Simulation summary

Compound	Space group	Functional	Cell volume per atom [Å³ per atom]	experiment
Ni8CoRh15O32	P-1	HSE	10.8	-
Ni6La12Ca	Im-3	r²SCAN	29.6	-
Ag2HgGeTe2S2	C2	r²SCAN	27.5	-
Sc2PCl2	P-3m1	r²SCAN	22.0	-
Au8TaO32As7	C2	r²SCAN	15.7	-
AuK2P	Cmcm	r2SCAN+rVV10	27.1	volume = 27.90 Å³/atom (diffraction)
Nb6Zn7	R-3m	r²SCAN	15.4	-
Zr7TiMo4O48P8	P1	HSE	15.5	-
TiHf2C2	C2/m	r²SCAN	14.0	-
Hf3SnO8	P2	HSE	12.2	-
MoAg2O4	P-1	r²SCAN	14.2	MoAg2O4 (Fd-3m): volume = 14.45 Å³/atom (298 K, diffraction)
Hg2CuBSe4	I-4	r²SCAN	22.4	-
Ga32CaBa7O56	C2	r²SCAN	14.8	-
Sb4Te2Se	R-3m	r²SCAN	32.4	-
Zr3YO	Pm-3m	r²SCAN	19.8	-
PbY2O2	I4/mmm	r²SCAN	20.6	-
Zr6GaN3	P21/m	r²SCAN	16.0	-
NbSiSb	P4/nmm	r²SCAN	18.3	-
Ti5Si2Sb	I4/mcm	GGA-PBEsol	16.1	-
GaNd2Te	Cmcm	r²SCAN	29.4	-
InIrEr	P-62m	r²SCAN	20.8	-
SnAg3Mg	R-3m	r2SCAN+rVV10	18.6	-
HgSb2	I4122	r2SCAN+rVV10	31.6	-
Cd23Mg8PbSe32	P-42m	HSEsol	27.8	-
MoAs2	C2/m	r²SCAN	17.0	MoAs2 (C2): volume = 16.77 Å³/atom (diffraction)
FeNaF3	Cmcm	r2SCAN+U	11.7	volume = 11.95 Å³/atom (300 K, diffraction)
MnMgTe2	Pna21	r2SCAN+rVV10	32.2	-
perovskite SrHfS3	Pnma	r²SCAN	23.3	-
AuKCs2Ge4	Pmmn	r²SCAN	35.1	-
TaSbO4	Pnna	r²SCAN	13.7	volume = 13.37 Å³/atom (diffraction)
Ba3Cr2S6	R-3c	HSE	23.7	-
Al3GaN4	Pm	PBE0	10.6	-